Relaxed structures from a DFT study of interstitial Co in ZnS (F-43m)

They can include metastable forms and reference structures, such as a clean host or a free molecule. Learned potentials proposed many of the starting structures, and made any amorphous part.

A periodic cell (CoS27Zn27, charge +3, atomic moments summing to 3.5 μB), relaxed in r2SCAN with forces of up to 0.13 eV/Å left:
55
Lattice="-8.0852 0 8.0852 0 8.0852 8.0852 -8.0852 8.0852 0" pbc="T T T"
Zn -0.104 0.101 0.105
Zn -2.632 2.628 0.092
Zn -5.412 5.413 0.181
Zn -2.615 0.096 2.616
Zn -0.093 2.625 2.631
Zn -5.398 2.731 2.727
Zn -8.081 5.409 2.724
Zn -2.721 5.396 2.723
Zn -5.41 8.084 2.725
S -4.056 4.052 4.061
S -6.747 6.735 4.062
S -9.448 9.439 4.078
Zn -5.41 0.183 5.411
Zn -8.08 2.726 5.405
Zn -2.726 2.73 5.402
Zn -10.63 5.412 5.391
Zn -5.402 5.402 5.404
Zn -0.182 5.412 5.413
Zn -8.085 8.088 5.395
Zn -2.723 8.084 5.409
Zn -5.401 10.636 5.401
S -6.749 4.049 6.751
S -4.057 6.736 6.75
S -9.427 6.755 6.767
S -6.763 9.412 6.766
S -12.115 9.457 6.774
S -9.461 12.113 6.772
Zn -5.403 2.726 8.081
Zn -8.086 5.4 8.086
Zn -2.723 5.407 8.083
Zn -10.778 8.111 8.108
Zn -5.394 8.088 8.085
Zn -8.101 10.783 8.102
S -9.444 4.063 9.447
S -6.765 6.756 9.428
S -14.813 9.439 9.448
S -9.443 9.439 9.445
S -12.121 12.113 9.43
S -9.442 14.806 9.445
S -12.12 6.757 9.467
S -4.076 9.438 9.45
S -6.769 12.112 9.465
Zn -5.395 5.408 10.632
Zn -8.106 8.113 10.777
Zn -10.785 10.786 10.785
S -9.462 6.759 12.121
S -12.123 9.412 12.125
S -6.772 9.459 12.117
S -9.427 12.112 12.123
S -14.819 12.152 12.16
S -12.16 14.815 12.163
Co -13.49 13.49 13.49
S -9.446 9.439 14.816
S -12.158 12.151 14.821
S -14.819 14.81 14.822

A periodic cell (CoS27Zn27, charge +3, atomic moments summing to 2 μB), relaxed in r2SCAN:
55
Lattice="-8.0852 0 8.0852 0 8.0852 8.0852 -8.0852 8.0852 0" pbc="T T T"
Zn -0.104 0.113 0.104
Zn -2.646 2.651 0.078
Zn -5.411 5.412 0.18
Zn -2.619 0.1 2.62
Zn -0.079 2.65 2.646
Zn -5.4 2.731 2.722
Zn -8.08 5.405 2.724
Zn -2.724 5.397 2.727
Zn -5.408 8.079 2.724
S -4.055 4.041 4.06
S -6.75 6.735 4.065
S -9.445 9.441 4.074
Zn -5.412 0.189 5.41
Zn -8.08 2.727 5.405
Zn -2.72 2.729 5.403
Zn -10.635 5.404 5.398
Zn -5.399 5.401 5.4
Zn -0.18 5.411 5.41
Zn -8.088 8.09 5.397
Zn -2.723 8.08 5.41
Zn -5.398 10.634 5.4
S -6.745 4.047 6.749
S -4.061 6.732 6.752
S -9.424 6.751 6.768
S -6.762 9.411 6.765
S -12.116 9.454 6.772
S -9.456 12.11 6.775
Zn -5.404 2.725 8.083
Zn -8.085 5.395 8.085
Zn -2.721 5.406 8.083
Zn -10.776 8.107 8.103
Zn -5.393 8.089 8.087
Zn -8.103 10.775 8.103
S -9.448 4.064 9.45
S -6.765 6.753 9.423
S -9.447 9.432 9.448
S -4.072 9.442 9.448
S -12.122 12.112 9.429
S -9.439 14.805 9.446
S -12.113 6.76 9.465
S -14.814 9.44 9.455
S -6.772 12.108 9.459
Zn -5.399 5.405 10.635
Zn -8.104 8.107 10.775
Zn -10.784 10.787 10.784
S -9.463 6.762 12.117
S -12.118 9.408 12.121
S -6.772 9.455 12.116
S -9.427 12.11 12.123
S -14.816 12.144 12.168
S -12.156 14.816 12.158
Co -13.493 13.519 13.49
S -9.451 9.441 14.815
S -12.165 12.145 14.819
S -14.826 14.812 14.828

A periodic cell (CoS27Zn27, charge +1, atomic moments summing to 2 μB), relaxed in r2SCAN with forces of up to 0.12 eV/Å left:
55
Lattice="-8.0852 0 8.0852 0 8.0852 8.0852 -8.0852 8.0852 0" pbc="T T T"
Zn 0.001 0 0.001
Zn -5.386 2.7 2.7
Zn -2.698 5.387 2.7
Zn -10.771 8.082 2.688
S -4.043 4.039 4.046
S -6.734 6.728 4.041
S -9.434 9.43 4.04
Zn -2.697 2.7 5.387
Zn -5.388 5.389 5.389
Zn -13.484 8.084 5.402
Zn -8.084 8.085 5.355
Zn -8.079 13.484 5.404
Zn -10.681 5.488 5.487
Zn -5.486 10.681 5.489
S -6.733 4.032 6.736
S -4.036 6.728 6.736
S -12.13 9.434 6.736
S -9.437 12.125 6.737
S -9.388 6.775 6.786
S -6.777 9.384 6.782
Zn -8.086 5.349 8.086
Zn -10.819 8.086 8.089
Zn -5.351 8.085 8.086
Zn -13.484 10.772 8.092
Zn -8.086 10.816 8.088
Zn -10.769 13.486 8.092
S -9.434 4.031 9.44
S -12.131 6.726 9.44
S -6.787 6.779 9.388
S -14.824 9.425 9.433
S -9.395 9.387 9.396
S -4.038 9.431 9.439
S -6.733 12.125 9.438
S -9.43 14.821 9.434
S -12.126 12.124 9.477
Zn -5.488 5.495 10.681
Zn -10.687 10.688 10.689
Zn -13.484 8.089 10.773
Zn -8.09 8.089 10.821
Zn -16.162 10.772 10.775
Zn -8.089 13.484 10.771
S -9.434 6.726 12.135
S -6.732 9.431 12.133
S -12.128 9.464 12.131
S -14.776 12.125 12.132
Co -12.142 12.146 12.131
S -9.473 12.123 12.13
S -12.129 14.775 12.132
Zn -10.77 8.089 13.485
Zn -8.09 10.771 13.485
S -9.431 9.426 14.828
S -12.129 12.123 14.782
S -14.821 14.82 14.827
Zn -10.772 10.773 16.167
Zn -13.484 13.484 16.168

A periodic cell (CoS27Zn27, charge -1), relaxed in r2SCAN with forces of up to 0.17 eV/Å left:
55
Lattice="-8.0852 0 8.0852 0 8.0852 8.0852 -8.0852 8.0852 0" pbc="T T T"
S -4.01 4.01 4.011
S -6.713 6.69 4.009
S -9.395 9.4 4.016
Zn -5.364 0.005 5.362
Zn -10.651 5.407 5.358
Zn -5.36 5.361 5.364
Zn -8.06 8.042 5.358
Zn -5.435 10.592 5.441
Zn -10.745 10.759 5.37
S -6.71 4.008 6.713
S -9.394 6.739 6.737
S -4.005 6.693 6.719
S -12.087 9.402 6.714
S -9.379 12.091 6.706
S -6.766 9.354 6.772
Zn -13.434 10.752 8.048
Zn -10.724 13.434 8.043
Zn -13.435 5.378 8.06
Zn -8.06 5.368 8.062
Zn -5.352 8.045 8.069
Zn -10.696 8.129 8.119
Zn -8.129 10.706 8.129
S -12.098 12.114 9.343
S -9.397 4.001 9.408
S -12.085 6.716 9.4
S -6.736 6.741 9.399
S -14.777 9.393 9.4
S -4.005 9.403 9.403
S -6.701 12.091 9.378
S -9.395 14.788 9.4
S -9.487 9.488 9.482
Zn -10.745 5.373 10.746
Zn -5.361 5.402 10.651
Zn -13.443 8.027 10.739
Zn -8.123 8.132 10.692
Zn -16.118 10.741 10.742
Zn -5.369 10.759 10.745
Zn -8.037 13.432 10.724
Zn -10.742 16.139 10.749
Zn -11.507 11.44 11.51
S -14.852 12.166 12.049
S -9.398 6.718 12.085
S -6.714 9.402 12.087
S -9.34 12.119 12.102
S -12.12 14.838 12.11
S -12.151 9.291 12.154
Co -12.959 12.765 12.973
Zn -8.064 5.379 13.436
Zn -10.737 8.029 13.445
Zn -8.047 10.753 13.434
S -9.398 9.397 14.781
S -14.796 14.808 14.798
S -12.049 12.158 14.858
Zn -10.735 10.746 16.125
Zn -16.142 16.154 16.141

A periodic cell (CoS27Zn27, charge -1, atomic moments summing to 1.7 μB), relaxed in r2SCAN:
55
Lattice="-8.0852 0 8.0852 0 8.0852 8.0852 -8.0852 8.0852 0" pbc="T T T"
Zn -5.407 5.41 0.055
Zn -2.639 0.015 2.637
S -4.014 4.01 4.013
S -6.712 6.705 4.016
S -9.394 9.41 4.023
Zn -10.598 5.349 5.258
Zn -5.367 10.534 5.34
Zn -5.391 0.038 5.391
Zn -5.366 5.365 5.367
Zn -0.05 5.399 5.399
Zn -8.068 8.043 5.368
Zn -10.755 10.76 5.374
S -6.713 4.008 6.717
S -9.414 6.689 6.707
S -4.015 6.705 6.718
S -12.081 9.393 6.719
S -6.738 9.356 6.749
S -9.399 12.08 6.724
Zn -13.429 10.748 8.033
Zn -10.731 13.447 8.027
Zn -8.083 0.019 8.074
Zn -8.053 5.373 8.056
Zn -5.368 8.034 8.081
Zn -10.684 8.111 8.097
Zn -8.117 10.694 8.116
S -12.044 12.064 9.274
S -9.408 4.017 9.403
S -12.08 6.724 9.4
S -6.698 6.674 9.431
S -14.789 9.421 9.412
S -4.02 9.412 9.395
S -6.722 12.079 9.4
S -9.401 14.796 9.4
S -9.449 9.437 9.454
Zn -13.345 13.41 10.638
Zn -13.454 8.029 10.728
Zn -8.094 8.104 10.682
Zn -16.148 10.766 10.748
Zn -8.019 13.455 10.722
Zn -10.756 5.383 10.757
Zn -5.377 10.758 10.756
Zn -11.512 11.495 11.531
S -9.257 12.076 12.044
S -9.398 6.724 12.085
S -12.097 9.247 12.09
S -6.72 9.392 12.086
S -12.108 14.954 12.123
S -14.917 12.106 12.195
Co -12.905 12.864 12.958
Zn -8.032 10.751 13.432
Zn -10.735 8.032 13.451
S -9.416 9.425 14.785
S -14.828 14.825 14.823
S -12.201 12.124 14.925
Zn -10.757 10.769 16.141

A periodic cell (CoS27Zn27, charge -3), relaxed in r2SCAN with forces of up to 0.12 eV/Å left:
55
Lattice="-8.0852 0 8.0852 0 8.0852 8.0852 -8.0852 8.0852 0" pbc="T T T"
Zn -5.404 5.416 0.013
Zn -2.662 0.068 2.676
S -4.013 4.009 4.014
S -6.715 6.712 4.006
S -9.352 9.436 4.02
Zn -5.379 0.024 5.368
Zn -5.365 5.377 5.364
Zn -0.043 5.418 5.392
Zn -8.11 8.006 5.375
Zn -5.433 10.471 5.428
Zn -10.742 10.748 5.371
S -6.709 4.015 6.712
S -9.446 6.628 6.667
S -4.006 6.712 6.717
S -12.085 9.391 6.717
S -9.392 12.087 6.721
S -6.785 9.285 6.798
Zn -13.411 10.769 8.034
Zn -10.707 13.467 8.025
Zn -8.07 0.069 8.067
Zn -8.063 5.38 8.073
Zn -5.365 8 8.123
Zn -10.679 8.069 8.063
Zn -8.134 10.696 8.127
S -12.005 12.071 9.218
S -9.405 4.008 9.419
S -12.089 6.735 9.399
S -9.442 9.385 9.44
S -4.007 9.431 9.364
S -14.783 9.458 9.427
S -6.716 12.082 9.38
S -9.396 14.85 9.402
S -6.656 6.622 9.463
Zn -10.75 5.387 10.743
Zn -13.443 8.04 10.725
Zn -8.067 8.068 10.675
Zn -5.37 10.749 10.737
Zn -8.013 13.464 10.698
Zn -16.08 10.861 10.813
Zn -13.26 13.349 10.777
Zn -11.511 11.477 11.519
S -9.213 12.082 12.003
S -9.415 6.743 12.085
S -12.114 9.222 12.099
S -6.722 9.396 12.08
S -12.095 15.024 12.104
S -14.945 12.206 12.204
Co -12.939 12.556 12.971
Zn -10.753 13.357 13.276
Zn -10.74 8.053 13.441
Zn -8.036 10.774 13.409
S -9.424 9.457 14.78
S -14.845 14.869 14.832
S -12.173 12.21 14.962
Zn -10.797 10.853 16.094

A periodic cell (CoS27Zn27, charge -3, atomic moments summing to 1.4 μB), relaxed in r2SCAN with forces of up to 0.15 eV/Å left:
55
Lattice="-8.0852 0 8.0852 0 8.0852 8.0852 -8.0852 8.0852 0" pbc="T T T"
Zn -5.387 5.411 0.027
Zn -2.648 0.023 2.655
S -4.006 4.015 4.011
S -6.714 6.708 4.01
S -9.376 9.417 4.016
Zn -5.381 0.034 5.376
Zn -5.362 5.368 5.366
Zn -0.031 5.413 5.384
Zn -8.098 8.02 5.367
Zn -5.41 10.515 5.399
Zn -10.743 10.755 5.369
S -6.709 4.015 6.712
S -9.434 6.666 6.686
S -4.008 6.709 6.718
S -12.08 9.398 6.718
S -9.386 12.088 6.716
S -6.765 9.317 6.771
Zn -13.421 10.767 8.032
Zn -10.717 13.455 8.026
Zn -8.064 0.018 8.058
Zn -8.056 5.376 8.063
Zn -5.363 8.019 8.105
Zn -10.679 8.093 8.081
Zn -8.123 10.696 8.12
S -12.03 12.078 9.259
S -9.398 4.009 9.404
S -12.081 6.734 9.407
S -6.678 6.662 9.444
S -14.779 9.424 9.405
S -4.008 9.417 9.385
S -6.714 12.085 9.387
S -9.393 14.814 9.397
S -9.451 9.425 9.454
Zn -10.741 5.377 10.742
Zn -13.456 8.03 10.724
Zn -8.08 8.09 10.679
Zn -5.366 10.756 10.745
Zn -13.312 13.396 10.734
Zn -8.022 13.456 10.715
Zn -16.113 10.786 10.758
Zn -11.556 11.498 11.56
S -9.257 12.091 12.037
S -9.408 6.738 12.084
S -12.114 9.226 12.109
S -6.72 9.403 12.08
S -14.954 12.2 12.115
S -12.106 14.976 12.11
Co -13.007 12.673 13.019
Zn -10.726 13.404 13.324
Zn -8.033 10.771 13.422
Zn -10.729 8.036 13.456
S -9.405 9.429 14.778
S -14.814 14.83 14.812
S -12.109 12.201 14.959
Zn -10.755 10.786 16.118

A periodic cell (CoS27Zn27, charge -2, atomic moments summing to 0.9 μB), relaxed in r2SCAN:
55
Lattice="-8.0852 0 8.0852 0 8.0852 8.0852 -8.0852 8.0852 0" pbc="T T T"
Zn -5.387 5.411 0.023
Zn -2.646 0.037 2.654
S -4.004 4.011 4.01
S -6.713 6.707 4.011
S -9.372 9.42 4.018
Zn -5.37 0.043 5.366
Zn -5.361 5.371 5.362
Zn -8.101 8.01 5.372
Zn -5.435 10.493 5.423
Zn -10.74 10.758 5.372
S -6.707 4.016 6.71
S -9.438 6.655 6.686
S -4.009 6.709 6.717
S -12.076 9.4 6.718
S -9.383 12.088 6.716
S -6.782 9.3 6.788
Zn -13.412 10.774 8.034
Zn -10.717 13.455 8.026
Zn -8.061 0.037 8.055
Zn -8.054 5.38 8.062
Zn -5.367 8.011 8.108
Zn -10.675 8.089 8.082
Zn -8.132 10.693 8.13
S -12.027 12.082 9.262
S -9.397 4.007 9.404
S -12.081 6.731 9.406
S -6.675 6.652 9.45
S -14.774 9.429 9.407
S -4.009 9.421 9.38
S -6.714 12.085 9.384
S -9.387 14.825 9.391
S -9.455 9.417 9.46
Zn -10.741 5.383 10.741
Zn -13.442 8.036 10.733
Zn -8.08 8.086 10.676
Zn -5.369 10.759 10.741
Zn -13.307 13.392 10.746
Zn -8.022 13.454 10.716
Zn -16.109 10.788 10.762
Zn -11.55 11.496 11.552
S -9.262 12.094 12.033
S -9.407 6.733 12.084
S -12.121 9.243 12.116
S -6.719 9.405 12.076
S -14.952 12.192 12.118
S -12.097 14.981 12.102
Co -13.011 12.641 13.023
Zn -10.736 13.401 13.319
Zn -10.739 8.042 13.441
Zn -8.036 10.778 13.411
Zn -8.112 5.411 13.468
S -9.407 9.433 14.772
S -14.812 14.844 14.811
S -12.111 12.196 14.957
Zn -10.758 10.79 16.112

A periodic cell (CoS27Zn27, atomic moments summing to 1.1 μB), relaxed in r2SCAN:
55
Lattice="-8.0852 0 8.0852 0 8.0852 8.0852 -8.0852 8.0852 0" pbc="T T T"
Zn -5.378 5.377 0.004
Zn -2.612 0.002 2.611
S -4.016 4.014 4.017
S -6.713 6.702 4.015
S -9.395 9.403 4.019
Zn -10.572 5.447 5.341
Zn -5.379 0.016 5.375
Zn -5.367 5.364 5.366
Zn -0.01 5.381 5.38
Zn -8.059 8.05 5.363
Zn -5.428 10.529 5.391
Zn -10.758 10.761 5.366
S -6.712 4.011 6.722
S -4.015 6.697 6.721
S -12.09 9.399 6.713
S -9.399 12.083 6.711
S -9.402 6.756 6.762
S -6.775 9.366 6.781
Zn -13.443 10.741 8.04
Zn -10.733 13.44 8.036
Zn -8.057 5.37 8.056
Zn -5.362 8.046 8.066
Zn -10.716 8.149 8.141
Zn -8.146 10.717 8.144
S -12.118 12.12 9.346
S -9.401 4.01 9.401
S -12.088 6.702 9.396
S -6.763 6.749 9.407
S -14.786 9.398 9.399
S -4.016 9.403 9.398
S -6.706 12.08 9.396
S -9.39 14.777 9.391
S -9.503 9.5 9.505
Zn -5.368 5.425 10.606
Zn -13.456 8.021 10.719
Zn -8.143 8.146 10.715
Zn -16.148 10.734 10.72
Zn -8.021 13.447 10.721
Zn -10.756 5.37 10.756
Zn -5.367 10.76 10.759
Zn -11.388 11.364 11.413
S -9.402 6.706 12.093
S -12.132 9.286 12.128
S -6.715 9.401 12.092
S -14.836 12.086 12.136
S -9.315 12.122 12.114
S -12.096 14.876 12.088
Co -12.874 12.867 12.937
Zn -10.729 8.026 13.462
Zn -8.033 10.74 13.453
S -9.397 9.396 14.79
S -12.134 12.081 14.84
S -14.798 14.8 14.798
Zn -16.142 16.151 16.142
Zn -10.722 10.73 16.15

A periodic cell (CoS27Zn27, charge +2, atomic moments summing to 2.7 μB), relaxed in r2SCAN:
55
Lattice="-8.0852 0 8.0852 0 8.0852 8.0852 -8.0852 8.0852 0" pbc="T T T"
Zn -0.104 0.108 0.105
Zn -2.643 2.647 0.077
Zn -5.41 5.41 0.18
Zn -2.625 0.096 2.623
Zn -0.082 2.642 2.642
Zn -5.399 2.726 2.728
Zn -8.075 5.403 2.727
Zn -2.725 5.398 2.728
Zn -5.407 8.075 2.727
S -4.053 4.047 4.057
S -6.747 6.737 4.067
S -9.447 9.44 4.076
Zn -5.407 0.187 5.407
Zn -8.076 2.726 5.406
Zn -2.725 2.726 5.4
Zn -10.632 5.402 5.4
Zn -5.399 5.395 5.401
Zn -0.181 5.407 5.408
Zn -8.084 8.085 5.397
Zn -2.727 8.076 5.408
Zn -5.4 10.634 5.402
S -4.063 6.737 6.749
S -6.747 4.053 6.752
S -9.425 6.758 6.768
S -6.761 9.416 6.766
S -12.112 9.451 6.776
S -9.459 12.111 6.773
Zn -5.403 2.724 8.077
Zn -8.086 5.394 8.085
Zn -2.726 5.403 8.078
Zn -10.772 8.104 8.109
Zn -5.394 8.084 8.085
Zn -8.101 10.775 8.102
S -6.766 6.758 9.425
S -9.445 9.445 9.447
S -4.073 9.445 9.447
S -12.121 12.113 9.429
S -9.444 14.802 9.449
S -9.448 4.067 9.451
S -12.116 6.763 9.464
S -14.81 9.441 9.453
S -6.768 12.109 9.462
Zn -5.399 5.404 10.632
Zn -8.108 8.105 10.771
Zn -10.785 10.783 10.786
S -9.46 6.766 12.119
S -12.122 9.416 12.123
S -6.775 9.452 12.116
S -9.425 12.113 12.123
S -14.819 12.149 12.162
S -12.155 14.817 12.159
Co -13.494 13.512 13.491
S -9.449 9.441 14.812
S -12.161 12.151 14.823
S -14.827 14.819 14.827

A periodic cell (CoS27Zn27, charge +1, atomic moments summing to 1.9 μB), relaxed in r2SCAN:
55
Lattice="-8.0852 0 8.0852 0 8.0852 8.0852 -8.0852 8.0852 0" pbc="T T T"
Zn -0.02 2.698 2.697
Zn -2.706 5.381 2.696
Zn -5.417 8.08 2.7
S -4.077 4.047 4.032
S -6.758 6.732 4.043
S -9.443 9.417 4.038
Zn -2.718 2.698 5.305
Zn -5.415 5.399 5.385
Zn -8.1 8.082 5.385
Zn -2.709 8.092 5.394
Zn -5.395 10.777 5.402
S -6.767 4.05 6.724
S -9.434 6.716 6.732
S -4.074 6.747 6.724
S -12.149 9.43 6.735
S -6.745 9.412 6.729
S -9.464 12.133 6.728
Zn -5.49 2.706 8.087
Zn -8.111 5.375 8.096
Zn -2.722 5.48 8.085
Zn -10.807 7.981 8.075
Zn -5.397 8.092 8.09
Zn -0.019 8.095 8.086
Zn -8.001 10.803 8.064
Zn -2.709 10.778 8.088
Zn -5.394 13.467 8.091
Co -10.663 10.658 8.253
S -9.451 4.028 9.442
S -6.742 6.716 9.425
S -14.846 9.421 9.446
S -4.054 9.422 9.435
S -12.17 12.146 9.426
S -6.745 12.133 9.448
S -9.442 14.826 9.438
S -12.151 6.719 9.451
S -9.386 9.363 9.492
Zn -5.445 5.439 10.844
Zn -2.712 8.089 10.777
Zn -5.397 10.775 10.771
Zn -8.1 13.486 10.782
Zn -8.012 8.003 10.869
Zn -10.817 10.805 10.876
S -9.454 6.719 12.144
S -12.153 9.416 12.132
S -6.745 9.443 12.146
S -14.835 12.111 12.142
S -9.437 12.134 12.139
S -12.129 14.819 12.148
Zn -8.053 5.434 13.45
Zn -5.449 8.05 13.45
Zn -8.117 10.778 13.49
Zn -10.796 13.461 13.493
S -9.452 9.419 14.829
S -12.143 12.116 14.831
S -14.833 14.813 14.846

A periodic cell (CoS27Zn27, atomic moments summing to 1.1 μB), relaxed in r2SCAN with forces of up to 0.20 eV/Å left:
55
Lattice="-8.0852 0 8.0852 0 8.0852 8.0852 -8.0852 8.0852 0" pbc="T T T"
Zn -5.367 2.72 2.657
S -4.012 4.086 3.994
S -6.741 6.745 4.017
S -9.429 9.432 4.015
Zn -2.667 2.732 5.348
Zn -5.366 5.438 5.352
Zn -8.088 8.096 5.369
Co -5.702 2.22 5.634
S -6.711 4.102 6.709
S -9.431 6.734 6.711
S -4.029 6.746 6.728
S -6.738 9.424 6.724
S -12.045 9.45 6.71
S -9.425 12.132 6.724
Zn -8.114 5.405 8.082
Zn -2.695 5.39 8.072
Zn -10.767 8.072 8.081
Zn -5.386 8.093 8.074
Zn -13.491 10.767 8.105
Zn -8.082 10.786 8.069
Zn -5.385 13.452 8.075
S -9.428 4.035 9.413
S -12.138 6.744 9.401
S -6.731 6.722 9.405
S -14.834 9.421 9.424
S -9.435 9.43 9.406
S -4.026 9.427 9.415
S -12.126 12.114 9.415
S -6.738 12.128 9.417
S -9.439 14.812 9.429
Zn -10.759 5.435 10.732
Zn -8.119 8.056 10.721
Zn -8.083 2.696 10.766
Zn -5.385 5.384 10.757
Zn -13.479 8.093 10.765
Zn -2.7 8.085 10.774
Zn -10.778 10.781 10.763
Zn -8.084 13.474 10.767
S -6.738 9.423 11.999
S -9.423 6.739 12.117
S -12.126 9.427 12.11
S -14.814 12.115 12.104
S -9.423 12.109 12.115
S -12.124 14.793 12.116
Zn -8.088 5.368 13.447
Zn -10.781 8.093 13.46
Zn -13.476 10.778 13.463
Zn -8.123 10.761 13.476
Zn -10.769 13.463 13.457
Zn -13.522 16.025 13.489
S -9.44 9.418 14.821
S -12.119 12.116 14.805
S -14.856 14.753 14.84
Zn -8.084 8.082 16.155
Zn -10.78 10.778 16.156

A periodic cell (CoS27Zn27, atomic moments summing to 1.1 μB), relaxed in r2SCAN with forces of up to 0.29 eV/Å left:
55
Lattice="-8.0852 0 8.0852 0 8.0852 8.0852 -8.0852 8.0852 0" pbc="T T T"
Zn -2.696 0.011 2.693
Zn -5.386 2.71 2.69
Zn -0.013 2.704 2.69
Zn -2.739 5.348 2.694
Zn -8.086 5.405 2.7
Zn -5.441 8.079 2.697
S -9.433 9.431 4.046
S -4.064 4.029 4.067
S -6.755 6.727 4.063
Zn -8.072 2.718 5.408
Zn -10.765 5.422 5.405
Zn -5.397 5.398 5.407
Zn -13.453 8.101 5.409
Zn -8.096 8.092 5.404
Zn -2.706 8.107 5.434
Zn -10.781 10.78 5.394
S -6.71 9.443 6.706
S -9.443 12.163 6.708
S -6.729 4.053 6.774
S -4.047 6.731 6.755
S -9.438 6.751 6.766
S -12.123 9.442 6.756
Zn -8.012 10.884 7.987
Zn -8.091 0.012 8.082
Zn -10.786 2.706 8.082
Zn -8.082 5.42 8.104
Zn -2.697 5.401 8.095
Zn -10.786 8.124 8.125
Zn -5.394 8.099 8.084
Zn -13.462 10.794 8.108
S -9.322 9.488 9.311
S -9.442 4.045 9.427
S -12.16 6.723 9.437
S -14.836 9.436 9.431
S -4.044 9.439 9.432
S -6.728 12.149 9.434
S -9.428 14.827 9.435
S -6.726 6.755 9.453
S -12.111 12.131 9.453
Zn -5.377 5.409 10.782
Zn -8 8.175 10.805
Co -10.46 8.397 10.841
Zn -10.715 10.821 10.778
S -9.489 6.721 12.104
S -12.179 9.381 12.143
S -14.829 12.138 12.107
S -12.119 14.832 12.14
S -6.692 9.467 12.168
S -9.417 12.147 12.154
Zn -8.087 5.413 13.449
Zn -13.475 10.838 13.465
S -9.431 9.444 14.826
S -12.124 12.143 14.819
S -14.841 14.834 14.801
Zn -13.5 13.495 16.141

A periodic cell (CoS27Zn27, charge -1), relaxed in r2SCAN with forces of up to 0.13 eV/Å left:
55
Lattice="-8.0852 0 8.0852 0 8.0852 8.0852 -8.0852 8.0852 0" pbc="T T T"
Zn -0.057 0.067 0.055
Zn -10.786 8.081 2.706
S -4.037 4.031 4.042
S -6.731 6.728 4.039
S -9.429 9.422 4.049
Zn -5.385 5.386 5.388
Zn -8.085 8.079 5.395
Zn -10.776 10.771 5.396
S -6.733 4.029 6.737
S -9.43 6.707 6.715
S -4.034 6.729 6.736
S -12.129 9.41 6.732
S -6.716 9.42 6.719
S -9.415 12.117 6.731
Zn -10.801 2.717 8.083
Zn -8.086 5.39 8.091
Zn -10.773 8.067 8.07
Zn -5.39 8.082 8.089
Zn -13.466 10.765 8.072
Zn -8.07 10.773 8.072
Zn -10.758 13.465 8.064
S -9.433 4.034 9.438
S -12.128 6.729 9.425
S -6.709 6.707 9.435
S -9.414 9.407 9.418
S -4.041 9.422 9.437
S -12.086 12.091 9.381
S -6.729 12.118 9.421
S -14.817 9.451 9.459
S -9.448 14.809 9.451
Zn -13.408 13.423 10.741
Zn -10.773 5.398 10.777
Zn -13.466 8.073 10.768
Zn -8.067 8.066 10.776
Zn -16.166 10.798 10.8
Zn -10.778 10.775 10.783
Zn -5.394 10.771 10.779
Zn -8.063 13.466 10.762
S -9.42 6.729 12.134
S -12.105 9.384 12.106
S -6.729 9.41 12.133
S -9.381 12.095 12.093
S -14.868 12.165 12.122
S -12.144 14.868 12.134
Co -13.135 13.092 13.145
Zn -13.442 10.74 13.443
Zn -10.741 13.432 13.414
Zn -10.766 8.075 13.467
Zn -8.072 10.765 13.468
Zn -16.117 13.498 13.5
Zn -13.497 16.115 13.499
S -9.459 9.454 14.821
S -12.127 12.164 14.875
S -14.898 14.899 14.904
Zn -13.498 13.499 16.125

A periodic cell (CoS27Zn27, charge +1, atomic moments summing to 1.9 μB), relaxed in r2SCAN with forces of up to 0.11 eV/Å left:
55
Lattice="-8.0852 0 8.0852 0 8.0852 8.0852 -8.0852 8.0852 0" pbc="T T T"
S -6.746 6.742 4.028
S -9.421 9.411 4.014
S -4.028 4.032 4.053
Co -5.513 2.579 5.334
Zn -5.391 5.48 5.387
Zn -8.084 8.091 5.381
Zn -10.683 10.767 5.385
S -6.761 4.083 6.744
S -9.446 6.731 6.712
S -4.034 6.75 6.739
S -12.109 9.386 6.719
S -6.73 9.414 6.721
S -9.41 12.122 6.739
Zn -8.169 5.444 8.141
Zn -2.691 5.391 8.063
Zn -10.75 8.036 8.133
Zn -5.394 8.094 8.076
Zn -0.004 8.07 8.07
Zn -13.481 10.794 8.112
Zn -8.071 10.763 8.063
Zn -5.386 13.451 8.065
S -9.445 4.009 9.439
S -12.151 6.718 9.43
S -6.73 6.719 9.421
S -14.82 9.414 9.397
S -9.442 9.437 9.422
S -4.026 9.412 9.42
S -12.112 12.123 9.41
S -6.75 12.12 9.413
S -9.431 14.8 9.411
Zn -10.748 5.429 10.741
Zn -8.165 8.013 10.708
Zn -5.368 10.797 10.684
Zn -13.487 8.095 10.771
Zn -16.151 10.762 10.763
Zn -10.801 10.779 10.775
Zn -13.477 13.445 10.76
Zn -8.08 13.486 10.76
Zn -10.763 16.155 10.755
S -9.44 6.716 12.145
S -12.135 9.42 12.113
S -6.771 9.38 12.075
S -14.818 12.102 12.11
S -9.443 12.137 12.089
S -12.105 14.779 12.083
Zn -10.792 8.099 13.464
Zn -13.475 10.773 13.463
Zn -8.186 10.816 13.479
Zn -16.15 13.453 13.457
Zn -10.787 13.458 13.465
Zn -13.458 16.037 13.452
S -9.433 9.417 14.818
S -12.127 12.108 14.807
S -14.825 14.793 14.821
Zn -10.788 10.775 16.151
